DFT results

Within r2SCAN, HfTa₂N in #129 is found to have a formation energy per atom of -0.91 eV atom⁻¹.
AgGaSe₂ in #31 was studied in vdW-DF3-opt2, where its density of electronic states g(E) within roughly 0.2 eV on either side of the Fermi level equals 0.062 states/eV per atom.
Sr2MgAlIn2 in Cm was studied in HSEsol+SOC, where its mean atomic volume equals 28.1 Å^3/atom.
Within r2SCAN, Li₃ScAs₂ in #164 is found to have a GH of 50.77 GPa, a Young's modulus (Voigt–Reuss–Hill average) of 119.2 GPa, an elastic tensor component C11 of 137.0 GPa, an elastic tensor component C12 of 32.13 GPa, an elastic tensor component C13 of 22.99 GPa and an elastic tensor component C33 of 121.1 GPa.
KZnP in #194 was studied in r2SCAN, where its formation energy per atom equals -0.59 eV atom⁻¹.
As measured, CuInSe2 (I-42d) has a shear modulus of 21.81 GPa (polycrystal, 295 K, from pulse-echo speeds of sound). As measured, CuInSe2 (chalcopyrite, I-42d) has a Young's modulus of 68.8 GPa (ultrasound). CuInSe2 in P-4m2 was studied in PBEsol, where its GH equals 22.35 GPa, its Young's modulus (Voigt–Reuss–Hill average) equals 60.00 GPa, its elastic tensor component C11 equals 101.2 GPa, its elastic tensor component C12 equals 35.53 GPa, its elastic tensor component C13 equals 54.23 GPa and its elastic tensor component C33 equals 81.08 GPa.
Within HSE06, Ba₂SSe in #160 is found to have a calculated energy band gap of 3.03 eV.
FrCs₃I₄ in #65 (using the FrCs₃Br₄ cell parameters) was studied in r2SCAN, where its average ε∞ equals 2.974 and its orientationally averaged refractive index in the long-wavelength limit equals 1.724.
Within PET-MAD-S 1.6 (machine-learned potential), half-Heusler YNiBi in #216 (at 8 GPa) is found to have a mean atomic volume of 20.7 Å^3/atom.
Within MACE-MPA-0 (machine-learned potential), Zr6PtZn in Pm-3 is found to have a longitudinal sound velocity vl (polycrystalline) of 4.330 km/s, a speed of sound (shear waves, polycrystal) of 2.104 km/s and a ΘD (elastic) of 257.9 K.
Within PBEsol, In2Ga4NP4As in P1 (-1% biaxial strain in the (100) plane) is found to have a minimum optical phonon frequency ω_min at the Γ point (imaginary modes negative) of 61.61 1/cm.
VS in Pnma (+1% biaxial strain in the (001) plane) was studied in PBEsol, where its minimum optical phonon frequency ω_min at the Γ point (imaginary modes negative) equals 114.8 1/cm.
SrGaTaO₅ in #15 was studied in r2SCAN, where its formation energy per atom equals -2.95 eV atom⁻¹.
Within r2SCAN, Ti₂Au₂Cu₂InAl in #115 is found to have a density of electronic states g(E) within roughly 0.2 eV on either side of the Fermi level of 0.452 states/eV per atom.
In the lab, unstrained C (Fd-3m) shows a volume of 5.67 Å³/atom (323 K, diffraction). Within SCAN+rVV10, C in #166 (under uniaxial strain of +3.6% in the [0001] direction) is found to have a mean atomic volume of 9.2 Å^3/atom.
Within HSE06, LiCuSc₂Se₄ in #121 is found to have a minimum optical phonon frequency ω_min at the Γ point (imaginary modes negative) of 60.24 1/cm.